{"formula": "hP12-WB2", "sg": "P6_3/mmc", "case": "-1.6% biaxial strain in the (10-10) plane", "xc": "rev-vdW-DF2", "calculated electronic band gap [eV]": 0.0, "expt.": "unstrained WB2 (P63/mmc): band gap 0 eV (metallic, no gap)"}
{"formula": "trigonal PtHgIn", "sg": "P3m1", "case": "P3m1 order with 33% unlike pairs", "xc": "DFT (r2SCAN)", "calculated electronic band gap [eV]": 0.0}
{"formula": "rhombohedral ordered YIn0.5Ga0.5O3", "sg": "R3", "case": "on the lattice of Sc2InGaO6", "xc": "PW91", "calculated electronic band gap [eV]": 4.1}
{"formula": "rhombohedral Ce2SnPbO6", "sg": "R3", "case": "+1% biaxial strain in the (0001) plane", "xc": "DFT (PBEsol)", "calculated electronic band gap [eV]": 1.3}
{"formula": "LiFeAs", "sg": "P4/nmm", "case": "+1.5% uniaxial strain along [001]", "xc": "DFT (PBEsol)", "calculated electronic band gap [eV]": 0.0}
{"formula": "orthorhombic ScTaO4", "sg": "Cmmm", "xc": "r²SCAN0", "calculated electronic band gap [eV]": 5.1}
{"formula": "trigonal GaB2As3", "sg": "P3m1", "xc": "hybrid DFT (HSE06)", "calculated electronic band gap [eV]": 0.8}
{"formula": "trigonal ZnSiN2", "sg": "P3m1", "case": "-1.2% biaxial strain in the (0001) plane", "xc": "B3LYP", "calculated electronic band gap [eV]": 2.4}
{"formula": "trigonal NbMoCN", "sg": "P3m1", "case": "+2.4% biaxial strain in the (0001) plane, other dimensions held", "xc": "DFT (r2SCAN)", "calculated electronic band gap [eV]": 0.0}
{"formula": "cubic Na3OCl", "sg": "Pm-3m", "case": "-2% biaxial strain in the (001) plane", "xc": "DFT (r2SCAN)", "calculated electronic band gap [eV]": 2.8}
{"formula": "gamma-CuBr", "sg": "F-43m", "case": "+3% biaxial strain in the (001) plane", "xc": "DFT-LDA", "calculated electronic band gap [eV]": 0.3, "expt.": "unstrained CuBr (γ, F-43m): band gap 2.91 eV (298 K, direct)"}
{"formula": "ZrPtS2Se2", "case": "two-dimensional (2D) nanosheet", "xc": "hybrid DFT (HSE06)", "calculated electronic band gap [eV]": 1.4}